DFT results

NiWP2 (P-3m1) | DFT-PBEsol | formation energy per atom -0.50 eV/atom
L21 InMnNi2 | DFT-PBE | density of states N(E) averaged over approximately EF ± 0.2 eV 0.697 states/eV per atom | mean Fermi velocity ⟨vF⟩ 4.606 10⁵ m/s | spin polarization ratio near the Fermi energy -34.72 % | largest on-site spin moment 3.534 μ_B; vs observed: ordered moment = 3.7 μB (for Mn, 15 K, XMCD)
AlOs2Mo (Fm-3m) | r²SCAN+rVV10 (remark: without LO-TO splitting) | ω_max(Γ) 325 cm-1
cubic FeBaO3 | DFT-PBEsol | bulk elastic modulus 155 GPa; vs observed: bulk modulus = 120 GPa (powder X-ray diffraction in a diamond-anvil cell to 50 GPa)
ZrHf2C3 (I4/mmm) | DFT-PBEsol | density of states N(E) averaged over approximately EF ± 0.2 eV 0.140 states/eV per atom
SnO (Pmn2_1), uniaxially strained by +1% along [001] | rSCAN | electron effective mass m* 0.32 m0
LiCsS2 (P3m1) | HSE06@PBE | calculated direct band gap 2.213 eV
Ta2O5 (Cmmm), +1% biaxial strain in the (100) plane | DFT-PBEsol | directionally averaged hole effective mass (harmonic mean) 2.256 m0